First-principles data

hexagonal tantalum diboride, at 4 GPa by DFT-PBE -> volume 9.1 Å3/atom [lab value: TaB2 (P6/mmm) at ambient pressure: volume 8.98 Å³/atom (diffraction)]
ScLa3C in Pm-3m, cubic by LAK (remark: doubtful: it includes the strain energy of another functional's geometry) -> formation energy 0.10 eV per atom
ordered GeS0.25Se0.75 in Pm, monoclinic, +2% uniaxial strain along [100], other dimensions held by PBEsol0 -> theoretical direct band gap 2.305 eV
Pt2SnS6 in P-31m, trigonal by SevenNet-l3i5+D3(BJ) (machine-learned potential) -> formation energy -0.47 eV per atom
SnZrS2Se2 in P3m1, trigonal, +2% uniaxial strain along [1-100], other dimensions held by PET-MAD-S 1.6+D3(BJ) (machine-learned potential) -> ΔE vs. the undeformed cell 3.665 meV atom⁻¹, tension-positive uniaxial stress 2.356 GPa
ordered Ge2.5Si0.5N4 in R-3m, rhombohedral, +3% biaxial strain in the (0001) plane by DFT-PBEsol -> strain component in the direction normal to (0001) -0.826 %
Bi2Mg2Ca in P-3m1, trigonal by LDA (VWN) -> theoretical direct band gap 0.438 eV
GaPd2 in P-62m, hexagonal by DFT (LDA) (remark: without LO-TO splitting) -> highest phonon wavenumber at q = 0 (without LO–TO splitting) 241 cm^-1
HgLiNa in P-6m2, hexagonal by RPBE -> DOS within ~0.2 eV of EF 0.491 states/eV per atom, ⟨vF⟩ 7.375 10⁵ m/s, Hill-averaged shear modulus GH 8.42 GPa, Hill Young's modulus EH 21.82 GPa, elastic tensor component C11 41.33 GPa, elastic tensor component C12 17.75 GPa
ordered Sn1.5Ge0.5C in P3m1, trigonal, -3.6% biaxial strain in the (0001) plane by PET-MAD-S 1.6 (machine-learned potential) -> ΔE vs. the undeformed cell 28.45 meV atom⁻¹, average in-plane stress (tensile positive) -6.391 GPa
NbZrSr2O6 in P4/mmm, tetragonal by DFT-PBEsol -> DOS within ~0.2 eV of EF 0.206 states/eV per atom
D019 GaTi3 by DFT-r2SCAN -> density 5.475 g/cc, mean nearest-neighbour distance 2.784 Å, lattice parameter a 5.687 Å, unit cell dimension c 4.620 Å, average distance from the Ga site to its 12 nearest neighbors 2.828 Å [lab value: a = 5.75 Å (Ni3Sn type)]
TiSi2C3 in P3m1, trigonal by PET-OMat-S (machine-learned potential) -> elastic tensor component C44 50.95 GPa
ScInGaAlS6 in R3, -1.5% biaxial strain in the (11-20) plane, other dimensions held by DFT-PBE -> theoretical direct band gap 1.796 eV
CoRu3 in Pmm2, orthorhombic, on the lattice of Ru3Ir by vdW-DF2 -> magnetic moment 0.27 μB per atom
Os2EuC2 in Fddd, orthorhombic by PBE+U -> magnetic moment 1.40 μB per atom
TaWNi6 in P-6m2, -2.4% biaxial strain in the (0001) plane by DFT-r2SCAN -> volume 11.4 Å3/atom
In2Ga3N5 in R3m, +1% biaxial strain in the (0001) plane by DFT-PBEsol -> volume 13.2 Å3/atom
W2Se3Te in Imm2 by PBE+D3(BJ) -> lattice parameter a 3.333 Å, lattice parameter b 26.32 Å, unit cell dimension c 5.760 Å, density 9.623 g/cc, mean nearest-neighbour distance 2.567 Å, distance from selenium to the closest atom in its first coordination shell 2.534 Å
Sn3S4Se2 in P3m1, trigonal by DFT-r2SCAN -> theoretical bandgap energy 1.11 eV
Ge5Si2C in P3m1, trigonal by DFT (LDA) -> volume 18.9 Å3/atom
MgGeN2 in P3m1, -1.5% biaxial strain in the (0001) plane by MS2 -> ΔE vs. the undeformed cell 6.204 meV atom⁻¹, average in-plane stress (tensile positive) -5.226 GPa
Pd3Ag3Sn2 in Pmm2 by PET-OMat-S (machine-learned potential) -> incompressibility 107 GPa
ZnGeCS in Pmm2, orthorhombic by WC (remark: doubtful: the gap is so narrow that the bands may be inverted) -> average electron effective mass 0.26 m₀
LiPF6 (lithium hexafluorophosphate) in R-3, rhombohedral, +2% biaxial strain in the (0001) plane by DFT-PBE -> lattice parameter a 5.168 Å, unit cell dimension c 12.71 Å, density 2.574 g/cc, mean nearest-neighbour distance 1.690 Å, distance from phosphorus to the closest atom in its first coordination shell 1.633 Å, maximum distance from P to its first-shell neighbors 1.633 Å [lab value: unstrained LiPF6 (R-3): density 2.84 g/cm³; unstrained LiPF6 (rhombohedral, hexagonal axes, R-3): a = 4.932, c = 12.65 Å]
chalcopyrite AISe in I-42d, tetragonal by DFT (LDA) -> lowest optical phonon frequency at Γ (imaginary shown as negative) 14.16 cm^-1
YbMn2Sb2 in P-3m1, -2% biaxial strain in the (0001) plane by DFT-PBEsol -> strain component in the direction normal to (0001) 1.980 %
hexagonal WSi2 in P6422 by DFT-PBE -> volume 13.7 Å3/atom [lab value: WSi2 (I4/mmm): volume 13.48 Å³/atom (diffraction)]
GdYPt2Sn2 in R3m by DFT-HSE06 -> largest local magnetic moment (spin contribution) 6.992 Bohr magnetons
Au5HI4 in I4/mmm, tetragonal by r²SCAN+D3(BJ) -> volume 31.4 Å3/atom
ordered Sn0.25Ge0.75O2 in C2/m, monoclinic, +1% uniaxial strain along [001] by DFT-PBEsol -> average electron effective mass 0.23 m₀
MoW5TiTa in R3m, rhombohedral by PET-OMat-S (machine-learned potential) -> formation energy -0.07 eV per atom